DFT results

TaNb6N7 (P-6m2), (0001) in-plane biaxial strain of +1.2% by MACE-MPA-0 (machine-learned potential) -> V/N 11.1 Å^3/atom
AsI3 (R-3) by PBE+D3 -> V/N 38.2 Å^3/atom [experimental value: volume = 40.19 Å³/atom (diffraction)]
Mg4NSbBr2 (I-4m2) by PET-OMAD-S (machine-learned potential) -> V/N 20.8 Å^3/atom
wurtzite AlN (P6_3mc), uniaxial strain ∥ [0001]: +1% by DFT-PBEsol -> V/N 10.5 Å^3/atom [experimental value: unstrained AlN (P63mc): volume = 10.43 Å³/atom (diffraction)]